Simulation summary

## Ga8Ni3CoSc4 [Cm]
DFT-LDA results
density of states N(E) averaged over approximately E_F ± 0.4 eV: 0.521 states/eV per atom

## Al4Ni5W [P4/mmm]
GGA-PBEsol results
K_0: 194 GPa

## NbBi2LiO6 [R3], R3 order with 50% unlike pairs
GGA-PBEsol results
median energy of optical transitions: 5.524 eV
relative energy vs. the R3 ordering with 71% heteroatomic pairs: 16.65 meV per atom

## Hg2Zn2MgTe5 [Cm]
PBE0 results
calculated band gap E_g: 1.88 eV

## Sn2S3Se [Pm]
HSE06+D3 results
average volume per atom: 24.6 Å^3/atom

## AlIn3NP3 [Amm2]
GGA-PBEsol results
θ_D from the mean sound velocity: 318.4 K

## CdPb3Se4 [I-42m]
MS-PBEl results
harmonic average of the effective mass of holes over crystal directions: 0.642 m0

## C8H6N2O2S4 [P-1], at 0.5 GPa
r2SCAN-L results
harmonic average of the effective mass of holes over crystal directions: 0.907 m0

## AlIn2P2As [P3m1]
PET-OMAD-S (machine-learned potential) results
K_0: 65 GPa

## ThNa2Sb2 [P-3m1]
HSE results
remark: doubtful
harmonic average of the effective mass of holes over crystal directions: 0.320 m0

## Al5N3PSb [R3m]
OFR2 results
remark: doubtful: it includes the strain energy of another functional's geometry
formation energy from the elements: -0.78 eV per atom

## AgIr7 [Fm-3m]
r²SCAN results
D_calc: 20.82 g/cm3
average nearest-neighbor distance: 2.737 angstrom
unit cell dimension a: 7.740 angstrom
average nearest-neighbor distance at the 12-coordinate Ir site: 2.737 angstrom

## LaCuO3 [R-3c], +0.5% biaxial strain in the (0001) plane
HSE results
density of states N(E) averaged over approximately E_F ± 0.2 eV: 0.161 states/eV per atom

## Ge2TiSnO6 [Fm-3m]
SevenNet-0 (machine-learned potential) results
average volume per atom: 12.5 Å^3/atom

## β-trilithium nitride [P6_3/mmc]
HSE results
calculated band gap E_g: 2.30 eV
measured: Li3N (hexagonal alpha-Li3N, P6/mmm): band gap = 2.18 eV (single crystal, optical measurement)

## CrAgNaO4 [I-4]
vdW-DF-C09 results
conduction-band effective mass: 1.24 m0

## 4H-carborundum [P6_3mc], +1.5% shear strain between [1-100] and [11-20]
GGA-PBEsol results
conduction-band effective mass: 0.35 m0
measured: unstrained SiC (4H, P63mc): electron mass = 0.36 m_e (conductivity)

## CdCu2SiS4 [Pmn2_1], +1.5% biaxial strain in the (010) plane, other dimensions held
HSE results
calculated band gap E_g: 2.23 eV
measured: unstrained CdCu2SiS4 (orthorhombic, Pmn21): band gap = 2.45 eV

## Ni8Ag [I4/mmm]
MACE-MPA-0 (machine-learned potential) results
frequency of the lowest Γ-point optical mode (negative values denote imaginary frequencies): 126.2 cm^-1

## Np2KTe6 [Immm], +3% biaxial strain in the (001) plane
vdW-DF2 results
remark: doubtful: the k-mesh, or the interpolation on it, may be too coarse
magnetization M: 0.72 μB/atom

## ZnCu2SiSSe3 [Cm], Cm order with 67% unlike pairs
GGA-PBEsol results
average volume per atom: 20.0 Å^3/atom

## Gd2CN2O2 [P-3m1]
GGA-PBEsol results
average volume per atom: 14.2 Å^3/atom

## Au2Cu3NiBi2 [Amm2]
r²SCAN results
D_calc: 12.62 g/cm3
average nearest-neighbor distance: 2.660 angstrom
unit cell dimension a: 4.151 angstrom
cell parameter along the b axis: 5.503 angstrom
c-axis length: 12.23 angstrom
average nearest-neighbor distance at the 12-coordinate Bi site: 3.091 angstrom

## L12 Pd3Fe, spins ferromagnetic
DFT-LDA results
density of states N(E) averaged over approximately E_F ± 0.4 eV: 1.129 states/eV per atom
spin polarization near the Fermi level: -51.51 %
largest single-site spin moment (m_max): 3.235 Bohr magnetons
measured: Pd3Fe (Pm-3m): ordered moment = 2.86 μB (for Fe, ordered alloy, neutron diffraction)

## Bi2SnHg [Pm-3m]
GGA-PBEsol results
calculated band gap E_g: 0.00 eV

## PdPt2IrSi4 [Pm]
r²SCAN results
unit cell dimension a: 5.508 angstrom
cell parameter along the b axis: 3.564 angstrom
c-axis length: 6.026 angstrom
D_calc: 11.25 g/cm3
average nearest-neighbor distance: 2.414 angstrom
interaxial angle β in the conventional cell: 90.45 deg

## Al6PtCoRu4 [P4/mmm], -0.5% biaxial strain in the (001) plane
GGA-PBEsol results
average volume per atom: 13.0 Å^3/atom

## GeSiC3 [Imm2], at 5 GPa
r²SCAN results
average volume per atom: 9.7 Å^3/atom

## B2 PdTi, at 5 GPa
DFT-LDA results
density of states N(E) averaged over approximately E_F ± 0.2 eV: 1.472 states/eV per atom
mean carrier speed at the Fermi energy: 3.792 10⁵ m/s

## Sr2B2SiO7 [P-42_1m]
SevenNet-0 (machine-learned potential) results
G_VRH: 71.65 GPa
Young's modulus (Voigt–Reuss–Hill average): 181.1 GPa
stiffness matrix element C11: 226.9 GPa
stiffness matrix element C12: 81.57 GPa
stiffness matrix element C13: 78.78 GPa
stiffness matrix element C33: 219.5 GPa

## MnCo2Al [Fm-3m]
GGA-PBEsol results
orbital contribution to the magnetic moment of the most magnetic element: 0.015 Bohr magnetons

## Cd8Mg2S6TeSe3 [Pm]
TASK results
conduction-band effective mass: 0.22 m0